When tetragonal ordered Mg0.6Zn0.4Se (I-4m2) (+2% uniaxial deformation along [110]) is calculated with HSE06, the calculated bandgap is 2.94 eV.

We ran evGW0@r2SCAN on monoclinic SrH2CaO2BrCl (Cm) (in the unit cell of SrH2PbO2BrCl) and found that its calculated bandgap is 7.38 eV.

We ran optB88-vdW on trigonal Hf2ZrSSe5 (P3m1) and found that its calculated bandgap is 0.46 eV.

We ran HSE06 on rhombohedral HgCaI2 (R-3m) (+4.5% equibiaxial strain in (11-20)) and found that its calculated bandgap is 4.16 eV.

We ran revTPSS on trigonal Bi2Pt2LaBa (P-3m1) (in the unit cell of BaLaNi2Bi2) and found that its calculated bandgap is 0.00 eV.

When rhombohedral ordered In0.5Al0.5Sb (R3m) is calculated with HSE06, the calculated bandgap is 1.03 eV.

When tetragonal TaAsO5 (P4/nmm) is calculated with HSE06, the calculated bandgap is 5.58 eV.

When tetragonal NbTaY2Si2 (P-4m2) is calculated with r2SCAN+D3(BJ)-ATM, the calculated bandgap is 0.00 eV.

We ran HSE12s on monoclinic VNbZrN3 (Cm) and found that its calculated bandgap is 0.00 eV.

When rhombohedral HfCaO3 (R-3) is calculated with DD-RSH-CAM, the calculated bandgap is 8.23 eV.

We ran HSE06 on tetragonal Ag2Ba2SeTeH2 (P4mm) and found that its calculated bandgap is 2.36 eV.

When Hf3ZrN3 (R3m) is calculated with HSE06, the calculated bandgap is 0.00 eV.

When Mg2Zn2SeTe3 (Cm) is calculated with HSE06, the calculated bandgap is 2.23 eV.

We ran PBEsol on tau-MnAl (P4/mmm) (-1.6% biaxial strain in the (110) plane) and found that its calculated bandgap is 0.00 eV.

We ran HISS on monoclinic ordered Ge0.8Si0.2 (C2/m) and found that its calculated bandgap is 1.22 eV. In experiments on Ge0.8Si0.2 (diamond, random alloy, Fd-3m), the band gap is 0.85 eV (300 K).

When monoclinic TaGeSi (C2/c) is calculated with HSE06, the calculated bandgap is 0.00 eV. In the lab, TaGeSi (phase not stated) shows a band gap of 0 eV (metallic, no gap).

When monoclinic ordered In0.25Ga0.75As (Pm) (in the unit cell of InGa3P4) is calculated with r2SCAN, the calculated bandgap is 1.02 eV. In the lab, In0.25Ga0.75As (alloy, F-43m) shows a band gap of 1.18 eV (film, strained on GaAs, optical measurement).

When rhombohedral ordered Mg0.5Zn0.5O (R3m) (+3.6% equibiaxial strain in (10-10)) is calculated with GW (G0W0 from r2SCAN), the calculated bandgap is 3.38 eV. Experimentally, Mg0.5Zn0.5O (alloy, P63mc) has a band gap of 4.5 eV (film).

We ran HSE06+D3(BJ) on monoclinic NbOI2 (C2) and found that its calculated bandgap is 1.72 eV. Experimentally, NbOI2 (C2) has an optical gap of 1.74 eV (nanostructure, 100 nm, optical absorption).

When Ca2Os2Ge2C (C2/m) (+2.4% shear strain between [010] and [001]) is calculated with r2SCAN+SOC, the calculated bandgap is 0.00 eV.

When rhombohedral BiMg2SbO6 (R-3) is calculated with r2SCAN, the calculated bandgap is 3.37 eV.

When tetragonal ZrGeO4 (I41/a) is calculated with v2-sregTM, the calculated bandgap is 4.22 eV.

When tetragonal NiBa3O4 (I4/mmm) (in the unit cell of Ba3PtO4) is calculated with GW (G0W0 from r2SCAN), the calculated bandgap is 2.65 eV.

We ran HSE12s on rhombohedral TiPbLa2O6 (R-3) and found that its calculated bandgap is 3.21 eV.

When HfPt3S8 (P-3m1) (+3% biaxial strain in the (0001) plane, other dimensions held) is calculated with optB88-vdW, the calculated bandgap is 0.56 eV.

We ran HSE06 on Ba2CoAuN (P4/mmm) (at 1.5 GPa) and found that its calculated bandgap is 0.00 eV.

We ran WC on Hf2Mo (I4/mmm) and found that its calculated bandgap is 0.00 eV.

We ran optPBE-vdW on orthorhombic GaAu2Y2 (Cmmm) and found that its calculated bandgap is 0.00 eV.

When hexagonal Al5Mg (P-62m) is calculated with HSE06, the calculated bandgap is 0.00 eV.

When hexagonal Al3Ni2 (P63/mmc) is calculated with PBEsol+DMFT, the calculated bandgap is 0.00 eV.

We ran B1WC on tetragonal AlZnBSe4 (I-4) (in the unit cell of ZnAlBS4) and found that its calculated bandgap is 3.38 eV.

We ran AM05 on monoclinic ZrLi2AgNaO4 (Cm) and found that its calculated bandgap is 1.57 eV.